Calculated properties

[GGA-PBEsol] TlVCGe [R3m]: computed VBM–CBM gap = 0.4 eV
[optB88-vdW] InGaSbAs [Pmm2]: computed VBM–CBM gap = 0.0 eV
[HSEsol] Al3NPAs [P3m1]: computed VBM–CBM gap = 0.0 eV
[GGA-PBE] TaVO5 [I4mm]: computed VBM–CBM gap = 0.2 eV
[LDA] Pb3Si5 [Amm2], +1.2% shear strain between [001] and [010]: computed VBM–CBM gap = 0.0 eV
[GW (G₀W₀@PBE)] GaAlSb2 [R3m]: computed VBM–CBM gap = 0.9 eV
[RPBE] MgGeN2 [P2_1/c], -2% biaxial strain in the (010) plane: computed VBM–CBM gap = 2.2 eV [expt.: MgGeN2 (Pna21): band gap 4.28 eV (film, optical transmittance)]
[PBE+D3] Cu2InAlO4 [P-3m1]: computed VBM–CBM gap = 0.6 eV
[r²SCAN] GaSb: computed VBM–CBM gap = 0.4 eV [expt.: band gap 0.75 eV (zincblende, 300 K, direct)]
[LDA] ordered Sn0.5Ge0.5Te [P4/mmm], +3% biaxial strain in the (001) plane: computed VBM–CBM gap = 0.0 eV
[PBE0@PBE] ordered GaP0.5As0.5 [P3m1], P3m1 order with 33% unlike pairs: computed VBM–CBM gap = 2.5 eV [expt.: GaP0.5As0.5 (alloy, F-43m): band gap 2.0 eV (300 K)]
[GFN1-xTB (tight binding)] Si2CGe [P3m1], +1% biaxial strain in the (10-10) plane: computed VBM–CBM gap = 0.0 eV
[LDA] Zn3S2Se [I-4m2], -0.5% biaxial strain in the (001) plane: computed VBM–CBM gap = 1.7 eV
[HSEsol] CsSb [P6_3/mmc]: computed VBM–CBM gap = 0.0 eV [expt.: CsSb (P212121): band gap 0.8 eV]
[GGA-PBEsol] wurtzite ZnTe, -3% uniaxial strain along [0001], other dimensions held: computed VBM–CBM gap = 1.2 eV [expt.: ZnTe (P63mc): band gap 2.3 eV (nanostructure, micro-photoluminescence of single nanowires at room temperature)]
[PBE0@PBE] GaAlB2N4 [P-6m2]: computed VBM–CBM gap = 4.4 eV
[PBE+D3(BJ)] PbGa4Te7 [P-3m1], -4.5% biaxial strain in the (0001) plane, other dimensions held: computed VBM–CBM gap = 0.0 eV
[LDA (VWN)] Sr2SnZrO6 [I4/m], on the lattice of Sr2SnTiO6: computed VBM–CBM gap = 4.7 eV
[PBE+D3(BJ)] Al2S3 [Cc], on the lattice of Ga2S3: computed VBM–CBM gap = 2.9 eV [expt.: unstrained Al2S3 (P61): band gap 4.1 eV]
[GGA-PBEsol] YScFe4 [F-43m]: computed VBM–CBM gap = 0.0 eV
[LAK] InScZnO4 [R3m], +3% uniaxial strain along [1-100]: computed VBM–CBM gap = 2.3 eV
[GGA-PBE] LaTiTaO6 [P312]: computed VBM–CBM gap = 3.4 eV
[GW (G₀W₀@PBE)] PbCd2S2Se [P3m1]: computed VBM–CBM gap = 1.7 eV
[HSE] SnHfO3 [R-3], +3% biaxial strain in the (0001) plane: computed VBM–CBM gap = 3.3 eV
[GGA-PBE] Pb2SrF6 [I4/mmm]: computed VBM–CBM gap = 4.4 eV
[HSEsol] Li2H6SeSO10 [P1], +1.6% biaxial strain in the (010) plane: computed VBM–CBM gap = 6.0 eV
[GGA-PBE] monoclinic NiWO4, +1.5% biaxial strain in the (001) plane: computed VBM–CBM gap = 0.7 eV [expt.: unstrained NiWO4 (monoclinic wolframite, P2/c): band gap 3.0 eV (powder, 300 K, optical absorption)]
[HSE06@PBE] Li2TaSbO6 [R3]: computed VBM–CBM gap = 5.0 eV
[PBE+D3(BJ)] 1T-TaSe2, on the lattice of HfSe2: computed VBM–CBM gap = 0.0 eV [expt.: unstrained TaSe2 (P63/mmc): band gap 0 eV (a metal, no gap)]
[HSE06@PBE] Li2TaNbO6 [R3]: computed VBM–CBM gap = 5.5 eV
[vdW-DF2] Al2SiO5 [Pnnm], -2.25% biaxial strain in the (001) plane, other dimensions held: computed VBM–CBM gap = 5.1 eV [expt.: unstrained Al2SiO5 (andalusite, Pnnm): band gap 9.2 eV (300 K, normal-incidence specular reflectance)]
[r2SCAN+D3(BJ)] Li2Be2CTe [P4mm]: computed VBM–CBM gap = 0.0 eV